r²SCAN+rVV10 run on CdNa2Ge2Se6 (space group Cc) finished: number of electrons in occupied 4d states per Cd atom = 10, occupied Cd 4d band center relative to the valence band maximum = -7.71 eV, number of electrons in occupied 4s states per Ge atom = 1.3, occupied Ge 4s band center relative to the valence band maximum = -9.41 eV, number of electrons in occupied 4p states per Ge atom = 2.3, number of electrons in occupied 4p states per Se atom = 4.7
r²SCAN+rVV10 run on C5H2F4N2 (space group P21/c) finished: n-type DOS effective mass = 7.2 mₑ, Nc at 300 K = 4.9e+20 cm^-3, energy separation between the two lowest conduction bands = 0.00 eV, mh* = 19 mₑ, valence band DOS mass = 20 mₑ, effective density of states for holes at T = 300 K = 2.3e+21 cm^-3
r2SCAN run on Ca-Ga-Sn compound Ca5Ga5Sn (space group P-6m2) finished: D(EF) = 0.35 per eV per atom
r²SCAN with spin–orbit coupling run on Os2Si3 (osmium silicide) (space group Pbcn) finished: VB spin splitting = 0.00 meV, valence-band linear Rashba/Dresselhaus spin-splitting coefficient = 0.00 eV Å, CB spin splitting = 0.00 meV, spin-splitting coefficient α for conduction electrons = 0.00 eV Å
r2SCAN run on Sc-Zn-Ga compound ScZnGa2 (space group Cmcm) finished: Sc-3d N(EF) per eV per Sc atom = 0.87, Zn-3d N(EF) per eV per Zn atom = 0.019, Ga-4s N(EF) per eV per Ga atom = 0.058, Ga-4p N(EF) per eV per Ga atom = 0.26
r2SCAN run on Sc8P4S3 (space group C2/m) finished: wavelength of the reflectance dip = 630 nm, dip reflectivity R_dip = 24 %
r2SCAN run on TaNbC (tantalum niobium carbide) (space group Pnma) finished: plasma frequency = 2.53 eV, √⟨v_F²⟩ = 4.23 ×10⁵ m/s, product of resistivity and mean free path = 35.9 ×10⁻¹⁶ Ω m², minimum plasma frequency = 2.31 eV, Drude plasma energy (maximum over directions) = 2.84 eV, ρλ product along the best axis = 29.4 ×10⁻¹⁶ Ω m²
r2SCAN run on Li3Mg2OsO6 (lithium magnesium osmium oxide) (space group C2/m) finished: volume = 9.2 Å³/atom
r2SCAN run on Y2MgPt4Ge3 (space group P-4m2) finished: mean Y Bader volume = 15.5 Å3, mean Mg Bader volume = 5.5 Å3, mean Pt Bader volume = 24.7 Å3, mean Ge Bader volume = 16.6 Å3
r2SCAN run on Ta7Ir (space group Pm-3) finished: volume = 17.6 Å³/atom
r2SCAN run on LaYSi2 (space group Amm2) (remark: metallic, and in good metals electrons carry most of the heat) finished: electronic thermal conductivity from the Wiedemann–Franz law at 300 K = 15 W m⁻¹ K⁻¹, Pugh's ratio B/G = 1.53, longitudinal wave speed cL = 5.49 km s⁻¹, transverse sound velocity = 3.24 km s⁻¹, average elastic wave velocity vm = 3.59 km s⁻¹, θ_Debye = 371 K, minimal lattice thermal conductivity (k_min) = 0.80 W m⁻¹ K⁻¹
r2SCAN run on LaPt3B (space group Imma) finished: average imaginary part of the interband relative permittivity (800–2500 nm) = 36
r2SCAN run on Sr3PtGa10O20 (strontium platinum gallium oxide) (space group C2/m) finished: volume = 13.0 Å³/atom
r²SCAN+rVV10 run on BeCs2GeTe4 (space group Fddd) finished: number of electrons in occupied 5p states per Cs atom = 6.0, occupied Cs 5p band center relative to the valence band maximum = -8.60 eV, number of electrons in occupied 4s states per Ge atom = 1.4, occupied Ge 4s band center relative to the valence band maximum = -9.10 eV, number of electrons in occupied 4p states per Ge atom = 2.4, number of electrons in occupied 5s states per Te atom = 1.7
r2SCAN run on MoPt2-type Pt2V finished: volume = 14.6 Å³/atom; vs experiment: volume = 14.39 Å³/atom (diffraction)
r2SCAN run on Li3TaO4 (lithium tantalum oxide) (space group P2/c) finished: Pugh's ratio B/G = 1.58, longitudinal wave speed cL = 5.60 km s⁻¹, transverse sound velocity = 3.28 km s⁻¹, average elastic wave velocity vm = 3.64 km s⁻¹, θ_Debye = 515 K, minimal lattice thermal conductivity (k_min) = 1.5 W m⁻¹ K⁻¹
r2SCAN run on SrPt2InGe (space group P4/nmm) finished: plasma frequency = 4.99 eV, √⟨v_F²⟩ = 6.32 ×10⁵ m/s, product of resistivity and mean free path = 13.0 ×10⁻¹⁶ Ω m², minimum plasma frequency = 4.40 eV, Drude plasma energy (maximum over directions) = 5.26 eV, ρλ product along the best axis = 11.3 ×10⁻¹⁶ Ω m²
HSE06 run on Mn8Fe3N8 (manganese iron nitride) (space group C2/m) finished: calculated band-gap energy = 0.00 eV
r2SCAN run on Er3Si3O10F (space group P21/c) finished: C46 = -16.8 GPa
r2SCAN run on LiEuAs (lithium europium arsenide) (space group Pnma) finished: shear modulus = 32.4 GPa, Young's modulus = 77.9 GPa, Poisson's ratio ν = 0.20, D_calc = 5.91 g/cm3, B = 41.8 GPa, universal anisotropy = 0.96
r2SCAN run on LaZnF5 (lanthanum zinc fluoride) (space group C2/c) finished: mean La Bader volume = 18.8 Å3, mean Zn Bader volume = 8.7 Å3, mean F Bader volume = 16.6 Å3
r2SCAN run on Co2Ni13 (space group P-1) finished: EFG tensor eigenvalue Vzz for Co = -1.45 ×10²¹ V/m², ηQ(Co) = 0.62, Co quadrupolar coupling constant CQ (absolute value) = 14.7 MHz, frequency of the uppermost Co NQR line = 3.02 MHz
r2SCAN run on NaGdCr2O8 (space group I-4m2) finished: number of electrons in occupied 5d states per Gd atom = 1.1, occupied Gd 5d band center relative to the valence band maximum = -2.75 eV, number of electrons in occupied 4f states per Gd atom = 7.1, occupied Gd 4f band center relative to the valence band maximum = -2.21 eV, number of electrons in occupied 3d states per Cr atom = 3.9, occupied Cr 3d band center relative to the valence band maximum = -3.65 eV
r²SCAN+rVV10 run on KSrBiCl6 (potassium strontium bismuth chloride) (space group P-31c) finished: mean K Bader volume = 21.9 Å3, mean Sr Bader volume = 19.0 Å3, mean Bi Bader volume = 20.2 Å3, mean Cl Bader volume = 37.2 Å3
r²SCAN+U run on Rb2CoPdO4 (rubidium cobalt palladium oxide) (space group Amm2) finished: mean net atomic charge of Rb from Bader analysis = 0.87 e, mean net atomic charge of Co from Bader analysis = 1.50 e, mean net atomic charge of Pd from Bader analysis = 0.84 e, mean net atomic charge of O from Bader analysis = -1.02 e
r2SCAN run on Sc-Mn-Ag compound Sc2MnAg (space group P4/mmm) finished: Sc-3d N(EF) per eV per Sc atom = 1.00, Mn-3d N(EF) per eV per Mn atom = 0.54, Ag-4d N(EF) per eV per Ag atom = 0.083
r2SCAN run on Sc-Mg-In compound ScMg4In5 (space group P4/mmm) finished: D(EF) = 0.39 per eV per atom
r²SCAN+rVV10 run on Sn2SeS (space group Pmc21) finished: incompressibility = 32 GPa
r2SCAN run on Zr12Al3Sb (zirconium aluminum antimonide) (space group Pmmm) finished: D(EF) = 0.95 per eV per atom
r2SCAN run on NdPt4Ge12 (space group Im-3) finished: nearest-neighbour Pt–Ge distance = 2.50 Å, nearest-neighbour Nd–Ge distance = 3.33 Å
r2SCAN run on Ca-Mg-Rh compound CaMg8Rh4 (space group I4/mmm) finished: volume = 18.4 Å³/atom
r2SCAN run on Y2Fe9Al8 (space group R-3m) finished: number of electrons in occupied 4d states per Y atom = 2.4, occupied Y 4d band center relative to the Fermi level = -2.25 eV, number of electrons in occupied 3d states per Fe atom = 6.8, occupied Fe 3d band center relative to the Fermi level = -2.36 eV, number of electrons in occupied 3p states per Al atom = 2.4, occupied Al 3p band center relative to the Fermi level = -3.30 eV